Calculations on the (0 0 1) surface plane of PtPdTe4 (P21/c, monoclinic) (9.9 Å slab) with r2SCAN yield a workfunction of 4.6 eV.
With PBE, we obtain for Co2AlFe (P4/mmm, tetragonal) a density of states within about 0.4 eV of the Fermi energy of 0.513 states/eV per atom, a spin polarisation near the Fermi level of -3.84 %, a maximum local spin moment of 2.733 μ_B and an E_mix (ref. CoFe and CoAl, both Pm-3m) of 5.156 meV/atom. When CoFe0.5Al0.5 (Pm-3m) is measured, the ordered moment is 2.68 μB (film, 10 nm, for Fe, 300 K, XMCD sum rules).
With r2SCAN, we obtain for a neutral vacant Fe site in rhombohedral BiFeO3 (R3c, rhombohedral) (supercell size: 30 atoms) a net spin magnetic moment per cell of 2.002 μ_B and a maximum local spin moment of 3.955 μ_B.
Calculations on Ga substituting for Si (site 1 of 2) in Mn3Fe3Si2 (P-6m2) (25% Ga) with PBE yield a density of states within about 0.4 eV of the Fermi energy of 1.034 states/eV per atom, a spin polarisation near the Fermi level of 3.11 %, a net spin magnetic moment per cell of 17.32 μ_B and a maximum local spin moment of 1.497 μ_B.
Calculations on LaSi2TaO8 (I-4m2, tetragonal) with PBE yield a static dielectric constant κ of 17.
With PET-MAD-S 1.6+D3(BJ) (machine-learned potential), we obtain for a sheet of MoSTe (P-3m1) (1 layer) a cleavage energy of 0.4 J/m^2.
Calculations on the (0 0 1) surface plane of FeB (Pnma, orthorhombic) (7.9 Å slab) with LDA yield a mean NN distance of 1.889 Å, a geometric slab thickness excluding atomic radii of 6.838 Å and a minimum nearest-neighbour distance of 1.674 Å.
Calculations on TaC (I4/mmm, tetragonal) (with -2% equibiaxial strain applied parallel to (001)) with PBE (remark: doubtful: the k-mesh, or the interpolation on it, may be too coarse) yield a density of states within about 0.4 eV of the Fermi energy of 0.305 states/eV per atom.
With LDA, we obtain for a neutral Al antisite on the Co site in cobalt blue (CoAl2O4) (supercell size: 28 atoms) (remark: doubtful: the moment doesn't fit the electron count, so bands are partly filled on this k-mesh) a computed maximum bandgap in the neighbourhood of the Fermi energy of 0.725 eV and a computed gap between the highest occupied and lowest unoccupied levels of 0.000 eV. Experimentally, CoAl2O4 (Fd-3m) has a band gap of 3.9 eV (powder, nanostructure, diffuse reflectance).
Calculations on an Al substitutional on Cd in CsYCdSe3 (Cmcm, orthorhombic) (with 16.7% aluminum) with PBE yield a computed maximum bandgap in the neighbourhood of the Fermi energy of 2.096 eV and a computed gap between the highest occupied and lowest unoccupied levels of 0.000 eV. As measured, CsYCdSe3 (Cmcm) has an optical gap of 2.54 eV (for light along the 11.1 Å axis, at an unstated temperature, by optical absorption, on a single crystal).
With BLYP, we obtain for the (0 1 0) surface plane of TaNbAsP (Pc, monoclinic) (14.5 Å slab) (remark: doubtful: it includes the strain energy of another functional's geometry) a surface energy per unit area of 1.3 J/m^2.
With PBEsol, we obtain for the (10-10) surface plane of ZrTaN2 (P-3m1, trigonal) (7.8 Å slab) a surface energy per unit area of 1.9 J/m^2.